1. ScGaN2 [P3m1], (11-20) surface, 5.1 Å film: PBE ionization potential 4.35 eV
2. ordered Mg<sub>0.5</sub>Zn<sub>0.5</sub>O (11-20) surface [P3m1, #156], 8.2 Å thick film: LDA ionization potential 5.94 eV
3. orthorhombic GeSe, ultrathin sheet, number of layers: 3: rev-vdW-DF2 ionization potential 4.72 eV; vs measured: GeSe (orthorhombic (GeS-type, Pnma)): ionisation energy = 5.47 eV (photoemission)
4. NaBS2 [P21/c], (110) surface, 8.5 Å film: LDA ionization potential 5.18 eV
5. NaYF<sub>4</sub> (11-20) surface [R-3m, #166], 7.9 Å thick film: PBEsol ionization potential 7.71 eV
6. ordered Mg<sub>0.5</sub>Hg<sub>0.5</sub>O (11-20) surface [P3m1, #156], 10.1 Å thick film: PBEsol ionization potential 6.50 eV
7. cubic SrF<sub>2</sub> (110) surface, 6.0 Å thick film: PBEsol ionization potential 6.24 eV; vs measured: SrF2 (Fm-3m): ionisation energy = 10.96 eV (printed as work function, Fermi energy plus half the gap)
8. TlGaSSe, ultrathin sheet: PBE (remark: doubtful) ionization potential 5.34 eV
9. GaAl<sub>2</sub>P<sub>3</sub> (11-20) surface [P3m1, #156], 5.8 Å thick film: HSE06 ionization potential 6.08 eV
10. phenacite-type Ge<sub>3</sub>N<sub>4</sub> (0001) surface, 7.7 Å thick film: PBE ionization potential 5.97 eV
11. rock-salt NaCl [Fm-3m], (110) surface, 7.9 Å film: PBE ionization potential 6.35 eV; vs measured: NaCl (Fm-3m): ionisation energy = 8.54 eV (photoelectric threshold)
12. Mg3STe2 [P3m1], (11-20) surface, 4.4 Å film: PBEsol ionization potential 5.80 eV
13. o-SiP, ultrathin sheet, 1L nanosheet: rev-vdW-DF2 ionization potential 6.00 eV
14. Cu3In2AlO6 [C2/m], (100) surface, 7.1 Å film: PBE ionization potential 5.59 eV
15. Te<sub>5</sub>Se (100) surface [C2, #5], 17.5 Å thick film: PW91 ionization potential 5.05 eV
16. GeO<sub>2</sub>, (001)-oriented slab, ~7 Å thick: r2SCAN ionization potential 7.40 eV
17. Sb<sub>3</sub>GaSe<sub>4</sub>Te<sub>2</sub>, ultrathin sheet: LDA (remark: doubtful) ionization potential 4.99 eV
18. ordered Ga<sub>0.25</sub>Al<sub>0.75</sub>Sb (11-20) surface [R3m, #160], 8.7 Å thick film: r2SCAN+D3(BJ) ionization potential 5.00 eV
19. LaOBiSeS, sheet: PBEsol+D3(BJ) ionization potential 5.28 eV
20. Si2GeSn [P3m1], (11-20) surface, 4.0 Å film, hydrogen-capped: LDA ionization potential 5.57 eV
21. layered hexagonal AlN [P63/mmc], (10-10) surface, 11.5 Å film: HSE06@PBE ionization potential 5.48 eV; vs measured: AlN (P63mc): ionisation energy = 9.5 eV (air-exposed epitaxial film, unchanged after sputter and anneal, synchrotron ARUPS)
22. antifluorite Li<sub>2</sub>S (110) surface, 4.0 Å thick film: BLYP ionization potential 4.99 eV
23. Ga2AlP3 [I-4m2], (100) surface, 7.7 Å film: PBE ionization potential 5.44 eV
24. ordered ZnS<sub>0.5</sub>Se<sub>0.5</sub> (11-20) surface [P3m1, #156], 7.9 Å thick film: LDA ionization potential 6.01 eV
25. MnPtS<sub>4</sub>, ultrathin sheet: LDA ionization potential 6.37 eV
26. BN, sheet: PBE+D3(BJ) ionization potential 5.81 eV
27. InGaAlAs<sub>3</sub>, (100)-oriented slab, t<sub>film</sub> ≈ 8 Å, surface ∥ parent {100}_tet, P replacing the outermost As: r2SCAN+D3(BJ) ionization potential 5.46 eV
28. SnZrF6 [P2/c], sheet, 2 layers: rev-vdW-DF2 ionization potential 6.56 eV
29. alpha-TiCl<sub>3</sub>, ultrathin sheet, number of layers: 2: r2SCAN ionization potential 5.62 eV
30. ordered As<sub>2</sub>Se<sub>1.5</sub>S<sub>1.5</sub>, ultrathin sheet: LDA (remark: doubtful) ionization potential 5.32 eV
31. CdSiCl<sub>6</sub> [R3, #146], ultrathin sheet, 1L nanosheet: LDA ionization potential 7.48 eV
32. WTeO<sub>6</sub> (10-10) surface [R-3, #148], 7.3 Å thick film: PBE ionization potential 7.67 eV